An ultrathin sheet of YLuCl6 [C2] (number of layers: 4) was studied in DFT-LDA, where its EA equals 3.76 eV.
Within DFT (PBEsol), the (110) surface of zinc-blende tin monocarbide [F-43m] (H-terminated 5.3 Å slab) is found to have an EA of 2.44 eV.
The (11-20) surface of MgZnO2 [P3m1] (9.9 Å film) was studied in HSE06@PBE, where its EA equals 3.50 eV.
An ultrathin sheet of CdCl2 (cadmium dichloride) [R-3m] (number of layers: 5) was studied in PBE+D3(BJ), where its EA equals 4.38 eV.
Within DFT (PBE), an ultrathin sheet of CdI2-type hafnium(IV) sulfide (number of layers: 2) is found to have an EA of 5.28 eV.
Within DFT (PBEsol), the (001) surface of BeO (beryllium monoxide) [P42/mnm] (8.1 Å slab) is found to have an EA of 1.59 eV. As measured, BeO (P63mc) has an electron affinity of 1.5 eV.
The (001) surface of B1 magnesium monoxide (4.3 Å slab) was studied in HSE06@PBE, where its EA equals 1.73 eV. When MgO (rocksalt, Fm-3m) is measured, the electron affinity is 0.85 eV (300 K).
Within DFT (PBE), the (100) surface of ordered Zr0.5Ti0.5O2 [C2/m] (6.1 Å slab) is found to have an EA of 4.07 eV.
The (10-10) surface of SnSi3 [P-3m1] (7.0 Å film, hydrogen-capped) was studied in revTPSS, where its EA equals 3.88 eV.
The (100) surface of In2GaN3 [Cmc21] (15.6 Å slab) was studied in DFT-LDA, where its EA equals 5.00 eV.
Within DFT-LDA, an ultrathin sheet of CrSBr (chromium thiobromide) [Pmmn] (1-layer) is found to have an EA of 5.47 eV.
The (110) surface of orthorhombic tridymite (SiO2) [C2221] (13.1 Å film) was studied in DFT (PBE), where its EA equals 4.59 eV. In experiments on SiO2 (amorphous), the electron affinity is 0.9 eV (298 K).
The (110) surface of zinc-blende ZnSe [F-43m] (10.0 Å film) was studied in rev-vdW-DF2, where its EA equals 4.07 eV. Experimentally, it has an electron affinity of 4.12 eV ((110) face, photoemission ionisation energy minus band gap).
Within DFT (PBE), an ultrathin sheet of GeBiInSe4 is found to have an EA of 4.97 eV.
The (11-20) surface of Rb4IrAuC4 [P-3m1] (5.5 Å film) was studied in HSE06@PBE (remark: doubtful: the k-mesh, or the interpolation on it, may be too coarse), where its EA equals 1.09 eV.
Within DFT (PBE), the (0001) surface of ilmenite-type magnesium metastannate (4.6 Å slab) is found to have an EA of 2.20 eV.
The (11-20) surface of ordered Mg0.5Hg0.5Se0.5Te0.5 [P3m1] (4.4 Å slab) was studied in revTPSS, where its EA equals 3.59 eV.
Within PBE+D3(BJ), an ultrathin sheet of ordered Sn0.5Ge0.5S2 [P2/m] (number of layers: 3) is found to have an EA of 5.58 eV.
The (110) surface of zinc-blende Si0.5Ge0.5 (H-terminated 5.9 Å slab) was studied in DFT (PBE), where its EA equals 3.13 eV.
The (110) surface of zinc-blende gallium mononitride (6.4 Å slab) was studied in MS2, where its EA equals 4.10 eV. In the lab, GaN (P63mc) shows an electron affinity of 4.1 eV.
Within revPBE+D3(BJ), a sheet of InSbTe3 [R3m] (1 layer) (remark: doubtful) is found to have an EA of 4.79 eV.
The (11-20) surface of ordered PbS0.5Se0.5 [R-3m] (8.5 Å slab) was studied in r2SCAN meta-GGA, where its EA equals 3.35 eV.
Within PBE+D4, a thin (110)-oriented layer of InAs (indium monoarsenide) (ca. 9 Å thick, outermost arsenic exchanged for nitrogen) is found to have an EA of 4.62 eV.
Within DFT (PBE), the (10-11) surface of SnSe2 (stannic selenide) [P6222] (10.1 Å slab) (remark: doubtful: the cells may differ in a second way, such as a distortion that only some of them made, so their differences needn't come from the stated change) is found to have an EA of 5.38 eV. Experiment gives SnSe2 (P-3m1) an electron affinity of 5.18 eV (n-type).